C3H10Cl2N2O4 (P-1): calculated and measured properties

Volume. Calculations give 9.59 Å³/atom with rVV10, 9.4 Å³/atom with r²SCAN+rVV10, 10.35 Å³/atom with MACE-MPA-0+D3(BJ) (machine-learned potential) and 9.764 Å³/atom with HSE06+D3(BJ). Measurements give 9.76 Å³/atom (100 K, diffraction).